Within HSEsol, a sheet of SnSSe (remark: doubtful) is found to have an electron affinity of 5.64 eV.

BaGe6N8 in Imm2 was studied in AM05, where its calculated smallest direct gap equals 3.276 eV.

orthorhombic PtNiGe2 in Pmc2_1 (-0.5% uniaxial strain along [100]) was studied in PBE, where its density of states within about 0.2 eV of the Fermi level equals 0.285 states/eV per atom, its energy relative to the unstrained cell equals 0.192 meV/atom and its uniaxial stress, positive in tension equals -0.632 GPa.

tetragonal NaAsTe2 in P4/mbm (at 1.5 GPa) was studied in SCAN, where its calculated band gap equals 0.00 eV.

Measurements on MnPt3 (Pm-3m) find a volume of 14.80 Å³/atom (diffraction). Within PW91, Cu3Au-type MnPt3 is found to have a volume of 15.2 Å³ per atom.

Within PBEsol+D3, trigonal Al2CS in P3m1 (-2.4% biaxial strain in the (11-20) plane, other dimensions held) is found to have a calculated band gap of 1.38 eV.

As measured, unstrained In2S3 (beta, I41/amd) has a highest zone-centre phonon of 368 cm⁻¹ (300 K, Raman). rhombohedral In2S3 in R-3c (+0.8% biaxial strain in the (0001) plane) was studied in PBE (remark: without LO-TO splitting), where its top optical phonon equals 313 cm⁻¹.

Experiment gives MgSe (rock salt, Fm-3m) an electronic permittivity of 5.9 and a refractive index of 2.44 (at 589 nm). Within r2SCAN+D4, rhombohedral MgSe in R3m is found to have a lowest optical phonon at the zone centre (negative if imaginary) of 37.12 cm⁻¹, a mean electronic relative permittivity of 4.241, a long-wavelength refractive index (mean over directions) of 2.059 and a birefringence (extraordinary less ordinary index) of 0.009.

monoclinic InAlTe3 in Cm was studied in vdW-DF-cx (remark: doubtful: it includes the strain energy of another functional's geometry), where its energy of formation equals -0.30 eV per atom.

orthorhombic Hf3TiN4 in Cmmm was studied in PBEsol, where its bulk modulus equals 280 GPa.

Within MACE-MPA-0 (machine-learned potential), trigonal GeSi5C5Sn in P3m1 is found to have an energy of formation of 0.15 eV per atom.

GaAlP2 in R3m was studied in PBE+D3(BJ), where its volume equals 20.3 Å³ per atom.